DFT results

## Zr₂TaNbO₈F₂ in P2, no. 3, +0.75% isotropic strain within the (001) plane
HSE06 results
volume: 13 Å³ per atom

## MnPtF₆ in R3̄, no. 148, +3% [112̄0] uniaxial strain
HISS results
volume: 15 Å³ per atom
experiment: unstrained MnPtF6 (R-3): volume 13.30 Å³/atom (diffraction)

## SrInGaSnO₆ in R3, no. 146
PBEsol results
shear modulus (Hill average): 56.05 GPa
Young's modulus (Hill average): 148.9 GPa
elastic constant C11: 253.9 GPa
elastic constant C12: 130.8 GPa
elastic constant C13: 84.15 GPa

## TiAuAl in I4mm, no. 107
r2SCAN-L results
formation energy: -0.4 eV per atom

## Ba₈Si₃GeO₁₆ in Pm, no. 6
SevenNet-0 (machine-learned potential) results
volume: 17 Å³ per atom

## La4SnGe3 in Cm, -1% biaxial strain in the (010) plane
r²SCAN results
lowest optical phonon at the zone centre (negative if imaginary): 62.20 cm⁻¹

## InAl₅P₃Sb₃ in P3m1, no. 156
r2SCAN+rVV10 results
remark: doubtful: it includes the strain energy of another functional's geometry
formation energy: -0.3 eV per atom

## NaLi₂SeCl in I4mm, no. 107
LDA results
electron effective mass: 0.38 electron masses

## LaMgPtGe₂ in I4̄m2, no. 119
SOGGA11 results
density of states within about 0.2 eV of the Fermi level: 0.273 states/eV per atom

## ScGe₂SbS₅ in Cm, no. 8
HSE06 results
formation energy: -0.7 eV per atom

## ordered Mg₀.₂Cd₀.₈Se in R3m, no. 160
GW (G₀W₀@r2SCAN) results
calculated band gap: 1.8 eV

## ordered Ga₀.₂₅Al₀.₇₅N in P4̄3m, no. 215
HSE06 results
calculated smallest direct gap: 4.658 eV
experiment: Ga0.25Al0.75N (alloy, wurtzite, P63mc): band gap 5.25 eV (film, 300 K, deep-UV photoluminescence)

## SrYAuS₃ in Cmcm, no. 63
r2SCAN+SOC results
formation energy: -1.8 eV per atom

## HfNiZn₂ in F4̄3m, no. 216
HSE06 results
calculated band gap: 0.0 eV

## NbOIBr in P1, no. 1
rVV10 results
remark: doubtful
hole mass (harmonic mean over directions): 5.192 m_e

## Cs₂NaIrCl₆ in Fm3̄m, no. 225, +0.8% [110] uniaxial strain
LDA results
calculated band gap: 1.3 eV

## Cu3AuSb8 in C2/m
r2SCAN+SOC results
formation energy: 0.1 eV per atom

## CsKAuP in P2₁/m, no. 11
PBEsol results
volume: 30 Å³ per atom

## zinc fluorotitanate in Fm3̄m, no. 225
HSE06 results
volume: 15 Å³ per atom

## Hg2Zn2S3Te in P3m1
PBEsol results
shear modulus (Hill average): 17.31 GPa
Young's modulus (Hill average): 47.21 GPa
elastic constant C11: 77.16 GPa
elastic constant C12: 44.85 GPa
elastic constant C13: 42.09 GPa
elastic constant C33: 112.3 GPa

## CuC₂N₂S₂ in P1̄, no. 2
r2SCAN+rVV10 results
magnetic moment: 0.0 μB per atom

## Fr₂AgInCl₆ in Fm3̄m, no. 225
r²SCAN results
lattice constant a: 10.58 Å
density: 4.944 g/cm³
mean distance to the nearest neighbour: 2.805 Å
mean distance from Fr to its 12 nearest neighbours: 3.742 Å

## Ti₈NbVCo₂ in I4/mmm, no. 139
HSE06 results
calculated band gap: 0.0 eV

## Rh₄As₄SeS₃ in R3, no. 146
LDA results
remark: doubtful: it includes the strain energy of another functional's geometry
formation energy: -0.7 eV per atom